Calculated properties

HfGe₃O₈ (space group P2/m), at the lattice parameters of HfTi₃O₈ by DD-PBE0 -> theoretical energy band gap 3.11 eV
ScCo₄Zn (space group F4̄3m), uniaxial [111] strain of +3% by PBEsol+DMFT -> theoretical energy band gap 0.00 eV
Ca2H2O2ClBr (space group P3m1), on the lattice of Pb2H2O2ClBr by HSE06 -> theoretical energy band gap 5.33 eV
Al₃BN₄ (space group P4̄3m) by sX-LDA -> theoretical energy band gap 4.38 eV
AlB₂P₃ (space group P3m1), under 7.5 GPa pressure by HSE06 -> theoretical energy band gap 0.00 eV
SrMgPdGe2 (space group F222) by r2SCAN -> theoretical energy band gap 0.00 eV
GaAl3N4 (space group C2/m), -0.5% biaxial strain in the (001) plane by HSE06 -> theoretical energy band gap 4.66 eV; vs observed: Al0.75Ga0.25N (alloy, wurtzite, P63mc): band gap 5.25 eV (film, 300 K, deep-UV photoluminescence)
BaSb₂O₆ (space group P3̄1m) by HSE06 -> theoretical energy band gap 4.79 eV
FeAl₂ (space group Fmmm) by HISS -> theoretical energy band gap 0.00 eV
CoNi₂Cu (space group P4/mmm) by HSE06 -> theoretical energy band gap 0.00 eV
PbLaKSeTe₂ (space group Cmcm) by mBJ -> theoretical energy band gap 0.70 eV
Ga3Al2AsSb4 (space group Imm2), +0.75% uniaxial strain along [010] by HSEsol -> theoretical energy band gap 0.89 eV
ZnSnP₂ (space group P4̄m2), (001) biaxial strain, ε∥ = +2%, ε⊥ = 0 by HSE06 -> theoretical energy band gap 1.21 eV; vs observed: unstrained ZnSnP2 (I-42d): band gap 1.66 eV (298 K, direct)
Sc3Ru2Tl (space group P4/mmm) by rSCAN -> theoretical energy band gap 0.00 eV
ordered In₀.₄Al₀.₆As (space group I4̄m2) by r2SCAN -> theoretical energy band gap 1.41 eV
TlTaF₆ (space group R3̄m) by DD-RSH-CAM -> theoretical energy band gap 9.11 eV
ZrV₄Mo (space group F4̄3m) by PBEsol -> theoretical energy band gap 0.00 eV
LiSbS (space group P2₁/m) by HSE12s -> theoretical energy band gap 0.00 eV
zircon-type ScVO4 (space group I41/amd) by MN15-L -> theoretical energy band gap 3.63 eV; vs observed: optical gap 3.49 eV (77 K, lowest band of the luminescence excitation spectrum)
AgCuAl (space group Fmmm) by PBEsol -> theoretical energy band gap 0.00 eV
ScMoSnN (space group P6₃mc) by HSE06 -> theoretical energy band gap 0.00 eV
LaYIn₂O₆ (space group Pmn2₁) by vdW-DF3-opt2 -> theoretical energy band gap 2.71 eV
WS₂ (space group P6₃/mmc), at the lattice parameters of WSe₂ by DD-PBE0 -> theoretical energy band gap 0.96 eV; vs observed: unstrained WS2 (2H, P63/mmc): band gap 1.3 eV (bulk)
L10 VIr (space group P4/mmm), +5.4% shear strain between [110] and [001] by TASK -> theoretical energy band gap 0.00 eV